First-principles data

formula & space group & case & functional & result & experiment \\
\hline
wurtzite-kesterite Cu$_{2}$ZnSiS$_{4}$ & - & -4.5% (001) biaxial strain & HSE06 & theoretical lowest direct band-gap energy E$_{dir}$ 2.971 eV; energy relative to the unstrained structure 34.42 meV atom⁻¹; average in-plane normal stress (+ tensile, − compressive) -5.871 GPa & unstrained Cu2ZnSiS4 (wurtz-stannite, Pmn21): smallest direct gap = 3.39 eV (single crystal, E perpendicular to c, extrapolated to 0 K, piezoreflectance) \\
ZrHfO4 & R-3m & - & r²SCANh & theoretical lowest direct band-gap energy E$_{dir}$ 5.027 eV & - \\
AgNaIn$_{2}$Se$_{4}$ & I-42m & - & HSE06 & theoretical lowest direct band-gap energy E$_{dir}$ 1.387 eV; hole effective mass m$_{h}$* harmonically averaged over directions 0.455 m_0 & - \\
PbSrPBr & R3m & +1.5% axial strain along [1-100] at fixed cross-section & HSE06 & theoretical lowest direct band-gap energy E$_{dir}$ 1.959 eV & - \\
C7H5Br2NO2 & P-1 & +1.5% uniaxial strain along [001] & MN12-SX & theoretical lowest direct band-gap energy E$_{dir}$ 3.836 eV & - \\
BaTl$_{2}$Se$_{2}$O$_{8}$ & R-3m & - & SOGGA & theoretical lowest direct band-gap energy E$_{dir}$ 3.590 eV & - \\
rhombohedral InSe & - & +1.2% (10-10) biaxial strain & GLLB-SC & theoretical lowest direct band-gap energy E$_{dir}$ 1.157 eV & unstrained InSe (rhombohedral, R3m): smallest direct gap = 1.35 eV \\
Si$_{4}$H$_{8}$N$_{2}$S$_{2}$ & C2/c & - & r²SCAN+rVV10 & theoretical lowest direct band-gap energy E$_{dir}$ 3.829 eV & - \\
C$_{5}$FeS$_{5}$ & C2/c & under 2 GPa pressure & HSE12 & theoretical lowest direct band-gap energy E$_{dir}$ 2.902 eV; hole effective mass m$_{h}$* harmonically averaged over directions 1.314 m_0 & - \\
C5H4F2OS2 & C2/c & +1.5% biaxial strain in the (100) plane & HSE06+D3 & theoretical lowest direct band-gap energy E$_{dir}$ 4.537 eV & - \\
KAlSe$_{2}$ & I4/mcm & - & PBEsol & theoretical lowest direct band-gap energy E$_{dir}$ 2.894 eV & - \\
RbMgCuTe2 & I-4m2 & +3% uniaxial strain along [110], other dimensions held & DD-RSH-CAM & theoretical lowest direct band-gap energy E$_{dir}$ 3.050 eV & - \\
VS2H & R3m & on the lattice of NbS2H & HSE06+D3(BJ) & theoretical lowest direct band-gap energy E$_{dir}$ 1.646 eV; polycrystalline shear modulus in the Voigt-Reuss-Hill approximation 28.38 GPa; VRH Young's modulus 66.12 GPa; elastic tensor component C$_{11}$ 133.7 GPa; elastic tensor component C$_{12}$ 55.68 GPa; elastic tensor component C$_{13}$ -2.05 GPa & - \\
Ga$_{2}$TeSe & P-3m1 & - & GW (G₀W₀@r²SCAN) & theoretical lowest direct band-gap energy E$_{dir}$ 1.591 eV & GaTe0.5Se0.5 (alloy, monoclinic, C2/m): band gap = 1.8 eV (nanostructure, photoluminescence) \\
Hg$_{2}$Cd$_{3}$Se$_{4}$Te & Imm2 & - & HSE06 & theoretical lowest direct band-gap energy E$_{dir}$ 0.555 eV & - \\
C9H8BrNO2 & P-1 & - & r²SCANh & theoretical lowest direct band-gap energy E$_{dir}$ 2.863 eV & - \\
Ag3PO4 & P-43n & +0.75% biaxial strain in the (001) plane & HSE06 & theoretical lowest direct band-gap energy E$_{dir}$ 1.912 eV; median optical transition energy 10.58 eV; energy relative to the unstrained structure 0.327 meV atom⁻¹; average in-plane normal stress (+ tensile, − compressive) 0.653 GPa & - \\
Ag3TeSe3Br & R3m & - & LDA & theoretical lowest direct band-gap energy E$_{dir}$ 0.749 eV & - \\
C$_{6}$H$_{16}$O$_{14}$ & P-1 & -0.5% (001) biaxial strain & HISS & theoretical lowest direct band-gap energy E$_{dir}$ 8.059 eV; hole effective mass m$_{h}$* harmonically averaged over directions 1.651 m_0 & - \\
AgGaS$_{2}$ & R-3m & [11-20], [1-100] shear strain component = +2.25% & r²SCAN+rVV10 & theoretical lowest direct band-gap energy E$_{dir}$ 1.639 eV & unstrained AgGaS2 (chalcopyrite, I-42d): band gap = 2.7 eV (298 K) \\
chalcopyrite MgGeAs$_{2}$ & - & under 0.5 GPa pressure & HSE06 & theoretical lowest direct band-gap energy E$_{dir}$ 1.593 eV & - \\
CuAuAl$_{2}$Se$_{4}$ & I-4 & under 2 GPa pressure & PBEsol & theoretical lowest direct band-gap energy E$_{dir}$ 0.652 eV & - \\
SnGe2SSe5 & Cm & +2.4% biaxial strain in the (001) plane & r²SCAN+D3(BJ) & theoretical lowest direct band-gap energy E$_{dir}$ 0.724 eV & - \\
cassiterite (SnO$_{2}$) & - & - & GW (G₀W₀@HSE06) & theoretical lowest direct band-gap energy E$_{dir}$ 3.548 eV & band gap = 3.54 eV \\
Tl$_{2}$Li$_{2}$SeTe & P4mm & lattice parameters set to K$_{2}$Li$_{2}$SeTe values & MN12-SX & theoretical lowest direct band-gap energy E$_{dir}$ 1.591 eV & - \\
RbLiPbF$_{6}$ & P312 & - & GW (G₀W₀@PBEsol) & theoretical lowest direct band-gap energy E$_{dir}$ 7.306 eV & - \\
BaIn2B2O7 & Cmcm & on the lattice of BaGa2B2O7 & HSEsol & theoretical lowest direct band-gap energy E$_{dir}$ 4.657 eV & - \\
SrMgSi & Pnma & uniaxially strained by +2% along [100] & HSE06 & theoretical lowest direct band-gap energy E$_{dir}$ 0.436 eV; energy relative to the unstrained structure 2.971 meV atom⁻¹; uniaxial stress σ (positive in tension) 1.868 GPa & - \\
C$_{16}$H$_{6}$S$_{6}$ & C2/c & under 3 GPa pressure & EV93 & theoretical lowest direct band-gap energy E$_{dir}$ 1.606 eV & - \\
Sr3Pb5O8 & I4mm & on the lattice of Ba3Pb5O8 & HSE06 & theoretical lowest direct band-gap energy E$_{dir}$ 2.923 eV; hole effective mass m$_{h}$* harmonically averaged over directions 2.179 m_0; median optical transition energy 6.032 eV & - \\
MgZn$_{4}$Se$_{2}$Te$_{3}$ & R3m & +2% axial strain along [11-20] at fixed cross-section & HSE06 & theoretical lowest direct band-gap energy E$_{dir}$ 1.511 eV & - \\
TiZr$_{3}$S$_{4}$Se$_{4}$ & P3m1 & uniaxially strained by +0.5% along [1-100] & TASK & theoretical lowest direct band-gap energy E$_{dir}$ 0.915 eV & - \\